Calculated properties

We ran DFT-PBEsol on InAlPAs in Pmm2 and found that its mean atomic volume is 24 Å3/atom. Measurements on ZnO (P63mc) find a volume of 11.90 Å³/atom (293 K, diffraction). We ran PBEsol+D3 on ZnO in P4/nmm and found that its mean atomic volume is 12 Å3/atom. When Ni2Pd3VSiGe2 in Pm ((001) in-plane biaxial strain of -1.2%) is calculated with SevenNet-0 (machine-learned potential) (remark: doubtful: it relaxed to a cell whose proportions differ from the given one's by over 8%), the mean atomic volume is 14 Å3/atom. We ran DFT-PBEsol on Ti2CaSrO6 in I4mm and found that its mean atomic volume is 12 Å3/atom. When AlGaSc3N5 in Cm is calculated with DFT-PBEsol, the mean atomic volume is 10 Å3/atom. We ran PBE+D3 on Bi2Na in Fd-3m and found that its mean atomic volume is 35 Å3/atom. When NbWMo3 in Fmm2 is calculated with revPBE, the mean atomic volume is 16 Å3/atom. We ran SevenNet-0 (machine-learned potential) on MnSiO4 in Cmmm and found that its mean atomic volume is 9 Å3/atom. When V2MoRu3Si3 in Amm2 is calculated with PET-OMAD-S (machine-learned potential), the mean atomic volume is 13 Å3/atom. When MoZrC2 in R-3m is calculated with PET-OMat-S (machine-learned potential), the mean atomic volume is 12 Å3/atom. Experimentally, Te (P3121) at ambient pressure has a volume of 34.00 Å³/atom (diffraction). When Te in Pm-3m (at p = 2 GPa) is calculated with DFT-r2SCAN, the mean atomic volume is 31 Å3/atom. When WTa2Si6 in C222 is calculated with MACE-MPA-0 (machine-learned potential), the mean atomic volume is 14 Å3/atom.